First-principles data

PdO2F2 in P-1, at 2 GPa
functional: r2SCAN+D3(BJ)
computed smallest direct gap: 1.210 eV

AcLaTl2Te3Se in C2/m, biaxially strained by -0.5% in the (001) plane
functional: HSE
computed smallest direct gap: 1.982 eV
hole mass (harmonic mean over directions): 0.282 m_e
energy relative to the unstrained cell: 0.305 meV/atom
mean in-plane stress, positive in tension: -0.254 GPa

GeSeS in P-4m2
functional: HSE06+D3(BJ)
computed smallest direct gap: 1.285 eV

Al4PAsBiSb in Pm
functional: r2SCANh
computed smallest direct gap: 1.144 eV

Cs2HfBr5I in I4mm, +2% (110) biaxial strain, out-of-plane dimension fixed
functional: DFT-LDA
computed smallest direct gap: 2.755 eV

Ba2GaAgO4 in P4/mmm
functional: HSEsol
computed smallest direct gap: 2.940 eV

ZrSe2 in R-3m, on the lattice of SnSe2
functional: vdW-DF2
computed smallest direct gap: 0.967 eV
measured: unstrained ZrSe2 (P-3m1): smallest direct gap = 1.61 eV

carbon dioxide in P4_2/mnm, at 2 GPa
functional: PBEsol0
computed smallest direct gap: 9.713 eV

K4LiCuAsBi in Cm
functional: WC
computed smallest direct gap: 0.924 eV

Pb6S2SeTe3 in C2/m
functional: HSE
computed smallest direct gap: 1.037 eV

monoclinic benzene (C6H6)
functional: HSE06+D3
computed smallest direct gap: 5.463 eV

Cu4P3Te4 in P-1
functional: M08-SO
computed smallest direct gap: 3.276 eV